First-principles data

Q: What does HSE give for hexagonal AuSi [P6₃/mmc]?
A: The volume is 18 Å³ per atom.

Task: estimate the GGA-PBEsol result for tetragonal CrRh₄NiAl₂ [P4/mmm].
Answer: volume 13 Å³ per atom

Q: What does GGA-PBEsol give for monoclinic WIr₂ [C2/m]?
A: The volume is 15 Å³ per atom.

Task: estimate the HSE result for rhombohedral CaLa₂PbO₆ [R3̄].
Answer: volume 15 Å³ per atom

Task: estimate the GGA-PBEsol result for Cd2CuHgTe4 [Pmm2].
Answer: volume 31 Å³ per atom

Task: estimate the PET-OMat-S (machine-learned potential) result for cubic LaOs₄As₁₂ [Im3̄] (-2.4% [111] uniaxial strain).
Answer: volume 19 Å³ per atom

Task: estimate the GGA-PBEsol result for tetragonal CrW₂CN₂ [I4/mmm].
Answer: volume 10 Å³ per atom

Q: What does PET-OMat-S (machine-learned potential) give for tetragonal cesium tin bromide (CsSnBr₃) [P4/mbm] ((001) biaxial strain, ε = +3%)?
A: The volume is 43 Å³ per atom.

Task: estimate the r²SCAN result for monoclinic Au₂CdGeS₃Se [Cm].
Answer: volume 24 Å³ per atom

Task: estimate the r²SCAN+SOC result for NaK3ZrSe2S2 [Cmm2].
Answer: volume 53 Å³ per atom

Task: estimate the GGA-PBEsol result for rhombohedral Ag₃InSnBi [R3].
Answer: volume 22 Å³ per atom

Task: estimate the CHGNet 0.3.0 (machine-learned potential) result for monoclinic CaCr₂O₅ [P2₁/m] (remark: not the ground state; doubtful: it relaxed to a cell whose proportions differ from the given one's by over 8%).
Answer: volume 13 Å³ per atom

As measured, NiO (Fm-3m) has a volume of 9.12 Å³/atom (diffraction).
Q: What does SevenNet-0 (machine-learned potential) give for rock-salt nickel oxide (remark: not the ground state)?
A: The volume is 9 Å³ per atom.

Q: What does r²SCAN give for trigonal MoRu₆Co₃ [P3m1] ((101̄0) biaxial strain, ε = +2%)?
A: The volume is 13 Å³ per atom.

When C13H10N4O5 (C2) at ambient pressure is measured, the volume is 9.89 Å³/atom (120 K, diffraction).
Q: What does r²SCAN+D3(BJ)-ATM give for monoclinic C₁₃H₁₀N₄O₅ [C2] (P = 2 GPa)?
A: The volume is 9 Å³ per atom.

Q: What does DFT-LDA give for monoclinic Fe₅Ga [C2/m] (ISPIN = 1)?
A: The volume is 10 Å³ per atom.

Task: estimate the MACE-MPA-0 (machine-learned potential) result for MnFeNi6 [P4/mmm].
Answer: volume 11 Å³ per atom

In the lab, NO2 (Im-3) shows a volume of 12.94 Å³/atom (100 K, diffraction).
Task: estimate the MACE-MPA-0+D3(BJ) (machine-learned potential) result for cubic nitrogen dioxide.
Answer: volume 14 Å³ per atom

As measured, unstrained HgSe (F-43m) has a volume of 27.98 Å³/atom (diffraction).
Q: What does HSE give for trigonal mercury selenide (HgSe) [P3₂21] (+0.8% [11̄00] uniaxial strain)?
A: The volume is 29 Å³ per atom.

In the lab, MgH2 (P42/mnm) shows a volume of 10.27 Å³/atom (diffraction).
Q: What does r²SCAN give for orthorhombic magnesium hydride (MgH₂) [Pnma]?
A: The volume is 8 Å³ per atom.

Q: What does r²SCAN+SOC give for Mg2HfTiIr2Zn2 [P-4m2]?
A: The volume is 16 Å³ per atom.

Task: estimate the r²SCAN result for Au2Cu2SnBi [Cmcm].
Answer: volume 19 Å³ per atom

Task: estimate the r²SCAN+rVV10 result for monoclinic MnS₆F₂ [C2/m] (ISPIN = 1).
Answer: volume 17 Å³ per atom

In the lab, unstrained Cs2SiF6 (Fm-3m) shows a volume of 19.52 Å³/atom (diffraction).
Q: What does GGA-PBEsol give for Cs2SiF6 [Fm-3m] (-1% biaxial strain in the (111) plane)?
A: The volume is 19 Å³ per atom.